First-principles data

crystal & space group & case & theory & remark & result & measured \\
\hline
ordered AlSe$_{0.75}$S$_{0.25}$ & P3m1 & ε$_{biax}$ = +1.5% in the (0001) plane & PET-OMAD-S+D3(BJ) (machine-learned potential) & - & total energy per atom referenced to zero strain 3.557 meV atom⁻¹; average in-plane stress (σ$_{xx}$ + σ$_{yy}$)/2 (tensile > 0) 1.647 GPa & - \\
Hg$_{2}$PCl & P3m1 & - & GGA-PBEsol & without LO-TO splitting & maximum zone-center phonon frequency (no LO-TO splitting) 293 cm^-1 & - \\
Co-Ag-Al compound CoAg$_{2}$Al & P3m1 & - & GGA-PBEsol & - & DOS within ~0.2 eV of E$_{F}$ 0.649 states/eV per atom; avg. Fermi velocity v$_{F}$ 3.886 10⁵ m/s; spin polarization near the Fermi level -38.38 % & - \\
manganese bismuth aluminum telluride MnBiAlTe$_{4}$ & - & isolated sheet & GGA-PBE & doubtful & vacuum work function 4.96 eV & - \\
gallium chromium oxide Ga$_{2}$CrO$_{5}$ & Cmcm & - & PBE+U & - & V/N 11.3 Å^3/atom & - \\
zirconium tantalum nitride ZrTaN$_{2}$ & R-3m & at 6 GPa & BLYP & - & V/N 11.6 Å^3/atom & - \\
V-Pd-Zn-Al compound V$_{6}$Pd$_{7}$Zn$_{8}$Al$_{8}$ & Fm-3m & - & GGA-PBE & - & formation energy from the elements -0.31 eV per atom & - \\
scandium yttrium aluminum oxide ScYAl$_{2}$O$_{6}$ & R32 & - & GGA-PBE & doubtful: it includes the strain energy of another functional's geometry & formation energy from the elements -3.18 eV per atom & - \\
lead mercury iodide PbHgI$_{4}$ & R-3m & - & PBE+D3(BJ) & - & volumetric mass density 6.545 g/cm^3; mean nearest-neighbor separation 3.138 angstrom; unit-cell parameter a 4.399 angstrom; length of lattice vector c 41.58 angstrom; Hg-site bond length averaged over the 6 nearest neighbours 3.056 angstrom & - \\
lutetium gallium aluminum oxide LuGaAl$_{2}$O$_{6}$ & R3 & ε$_{biax}$ = +1.2% in the (10-10) plane & PBE+D3 & - & calculated electronic band gap 3.44 eV & - \\
cobalt nickel silicide CoNi$_{3}$Si$_{8}$ & Cmmm & +0.8% uniaxial strain parallel to [010] & r²SCAN & - & calculated electronic band gap 0.00 eV & - \\
MgCdTi2O6 & R3 & +1.2% uniaxial strain along [1-100] & GGA-PBE & - & V/N 11.4 Å^3/atom & - \\
La2Cl3I3 & Amm2 & -0.75% uniaxial strain along [100] & PBE+D3(BJ) & - & lowest optical phonon frequency at Γ (imaginary shown as negative) 54.87 cm^-1; mean high-frequency relative permittivity 5.103 & - \\
Si$_{5}$C$_{3}$Ge$_{2}$ & I-4m2 & at 1.5 GPa & MACE-MPA-0 (machine-learned potential) & doubtful: it relaxed to a cell whose proportions differ from the given one's by over 8% & V/N 13.8 Å^3/atom & - \\
Ti$_{3}$Pt$_{3}$Ge$_{2}$Si & C222 & - & r²SCAN & doubtful: it includes the strain energy of another functional's geometry & formation energy from the elements -1.01 eV per atom & - \\
PbMgSSe & P3m1 & - & PBE+D3(BJ) & - & volumetric mass density 5.252 g/cm^3; mean nearest-neighbor separation 2.602 angstrom; unit-cell parameter a 4.071 angstrom; length of lattice vector c 15.09 angstrom; d$_{avg}$ (Mg site to first-shell neighbours) 2.421 angstrom & - \\
fluorite-type MgF$_{2}$ & - & at 16 GPa & r²SCAN & - & V/N 8.9 Å^3/atom & MgF2 (P42/mnm) at ambient pressure: volume 10.73 Å³/atom (diffraction) \\
scandium aluminum arsenide ScAlAs$_{2}$ & P4/mmm & - & SevenNet-l3i5 (machine-learned potential) & - & C$_{44}$ 22.73 GPa; isotropic Poisson ratio (VRH) 0.340; isotropic aggregate V$_{P}$ 5.131 km s⁻¹; polycrystalline shear wave velocity 2.529 km s⁻¹; Debye temperature from elastic wave velocities 311.8 K & - \\
SnGe3Te4 & Pm & - & GGA-PBE & doubtful: it includes the strain energy of another functional's geometry & formation energy from the elements -0.09 eV per atom & - \\
calcium lead sulfide CaPbS$_{2}$ & P4/mmm & - & HSE06@PBE & - & calculated electronic band gap 1.17 eV & - \\
Al3GaH12 & R-3m & - & GGA-PBEsol & - & bulk modulus 33 GPa & - \\
sodium zinc hafnium oxide Na$_{2}$ZnHfO$_{4}$ & C2/m & under +2.4% shear between [010] and [100] & GGA-PBEsol & - & mean nearest-neighbor separation 2.166 angstrom; distance from zinc to the closest atom in its first coordination shell 2.104 angstrom; maximum distance from Zn to its first-shell neighbors 2.276 angstrom & - \\
WMoSe2Te2 & P3m1 & +6.75% shear strain between [11-20] and [0001] & SevenNet-0+D3(BJ) (machine-learned potential) & - & total energy per atom referenced to zero strain 3.394 meV atom⁻¹; τ$_{shear}$ 0.660 GPa & - \\
Th-Au compound ThAu$_{2}$ & P6/mmm & - & SevenNet-0 (machine-learned potential) & - & V/N 22.8 Å^3/atom & volume 22.25 Å³/atom (diffraction) \\
molybdenum vanadium sulfide MoVS$_{4}$ & P-6m2 & - & GGA-PBE & - & DOS within ~0.2 eV of E$_{F}$ 0.238 states/eV per atom; spin polarization near the Fermi level -45.93 %; largest on-site spin moment 1.002 Bohr magnetons & - \\
NiAs-type CoSb & P6$_{3}$/mmc & - & AM05 & - & DOS within ~0.2 eV of E$_{F}$ 0.678 states/eV per atom; avg. Fermi velocity v$_{F}$ 4.882 10⁵ m/s & - \\
LiPd2Si & Fm-3m & - & AM05 & - & C$_{44}$ 85.36 GPa; isotropic Poisson ratio (VRH) 0.361; isotropic aggregate V$_{P}$ 5.247 km s⁻¹; polycrystalline shear wave velocity 2.445 km s⁻¹; Debye temperature from elastic wave velocities 351.8 K & Debye temperature 230 K (polycrystal, calorimetric, T³ term of the low-temperature heat capacity) \\
TiSnS$_{2}$Se$_{2}$ & - & isolated sheet, same cell size and shape as HfSnS$_{2}$Se$_{2}$ & GGA-PBEsol & - & DOS within ~0.2 eV of E$_{F}$ 0.196 states/eV per atom & - \\
LiHNb$_{2}$O$_{6}$ & R3 & - & GGA-PBE & - & lowest optical phonon frequency at Γ (imaginary shown as negative) -1461 cm^-1; mean high-frequency relative permittivity 6.010; directionally averaged long-wavelength refractive index 2.451; birefringence (n$_{e}$ − n$_{o}$) -0.145 & - \\
Hg$_{7}$SSe$_{6}$ & Imm2 & - & PBE0 & - & calculated electronic band gap 0.23 eV & - \\
tin zinc oxide Sn$_{2}$ZnO$_{3}$ & Cmme & - & DFT-LDA & without LO-TO splitting & maximum zone-center phonon frequency (no LO-TO splitting) 566 cm^-1 & - \\
wurtzite AlSb & - & - & GGA-PBE & - & V/N 30.2 Å^3/atom & AlSb (F-43m): volume 28.86 Å³/atom (diffraction) \\